## AuRhSe₂ (P6₃/mmc), +6.75% shear strain between [0001] and [11-20]
LC-ωPBE results
calculated band gap: 5.05 eV

## ZrO2 (Pca21), -3% biaxial strain in the (010) plane
HSE06 results
cell volume per atom: 10.9 Å³ per atom
lab value: unstrained ZrO2 (Pca21): volume 11.28 Å³/atom (diffraction)